crystal & symmetry & system & measured & theory & theoretical bandgap [eV] \\
\hline
lithium iron scandium sulfide (LiFeScS3) & P6322 & - & - & r2SCAN+rVV10 & 0.72 \\
PbMg(TeO3)2 & P-3m1 & - & - & HSE06 & 3.63 \\
Mg3CdS4 & Pmmm & - & - & HSE06 & 2.35 \\
intermetallic LuMnAl & P4/nmm & - & - & r2SCAN & 0.00 \\
intermetallic K2SnBi2 & Ibam & - & - & PBE & 0.27 \\
potassium silver gold oxide (K2AgAuO4) & Immm & - & - & HSE06 & 2.54 \\
potassium magnesium nitride (KMgN) & P4/nmm & - & - & r2SCAN+rVV10 & 1.97 \\
rubidium copper iodide (RbCu3I4) & P2 & - & - & HSE06 & 3.31 \\
barium cadmium antimonide (Ba3Cd2Sb4) & C2/m & - & - & r2SCAN+rVV10 & 0.00 \\
BaInSe2Cl & Pmc21 & - & - & HSE06 & 2.39 \\
cesium silver scandium chloride (Cs2AgScCl6) & Fm-3m & - & - & r2SCAN & 3.65 \\
potassium platinum lead sulfide (KPt3PbS2) & R-3m & - & - & r2SCAN+rVV10 & 0.00 \\
SbTeI & Pnma & - & SbTeI (phase not stated): optical gap = 1.28 eV (in the basal plane, E perpendicular to c) & HSE06 & 1.55 \\
lithium manganese selenide (Li2Mn4Se5) & I-4 & - & - & HSE06 & 3.26 \\
beryllium aluminum oxide (BeAl2O4) & Fd-3m & - & BeAl2O4 (Pnma): band gap = 9.0 eV (single crystal, 300 K, estimate from VUV reflection and luminescence excitation spectra) & HSE06 & 8.70 \\
Au3TaS4 & P-43m & - & - & HSE06 & 1.32 \\
sodium chromium oxide (Na2CrO3) & Fddd & - & - & HSE06 & 2.58 \\
Ni5Ta2S10 & P2/m & - & - & PBE & 0.00 \\
lead cadmium chloride (Pb3CdCl8) & R-3m & - & - & vdW-DF3-opt2 & 2.58 \\
intermetallic LiAu & Fd-3m & - & - & PBE & 0.00 \\
TlBe2(BO3)F2 & R32 & - & - & HSE06 & 5.44 \\
Tl3AsS3 & R3m & - & - & HSE06 & 1.50 \\
Ta4O7Cl5 & Cmmm & start: HSE06 & - & GW (G0W0@HSE06) & 2.96 \\
Li4Cd5Se4S3 & I-4m2 & without spin polarization & - & r2SCAN & 1.50 \\
Ag2PdBr6 & P-31m & start: HSE06 & - & GW (G0W0@HSE06) & 0.74 \\
cesium nickel rhodium telluride (CsNiRhTe2) & I-4m2 & - & - & PBE & 0.00 \\
cesium nickel chloride (Cs3NiCl5) & C2/m & - & - & r2SCAN+U & 3.02 \\
cesium rhenium oxide (CsReO4) & I41/a & - & - & r2SCANh & 5.80 \\
In3SbSeS2 & P3m1 & start: HSE06 & - & GW (G0W0@HSE06) & 0.38 \\
lithium lead copper oxide (LiPb2CuO4) & I4mm & - & - & r2SCAN & 0.10 \\
BiCdSe2Br & C2/m & - & - & r2SCAN+rVV10 & 1.66 \\
copper gold vanadium sulfide (Cu2AuVS4) & P-42m & - & - & HSE06 & 1.61 \\